Compound; Space group; System; Theory; Theoretical band gap [eV]; measured
SrAl2O4; C2; +1.5% biaxial strain in the (010) plane, other dimensions held; HSE06; 5.69; unstrained SrAl2O4 (P21): optical gap = 6.5 eV (onset of fundamental absorption in VUV spectra)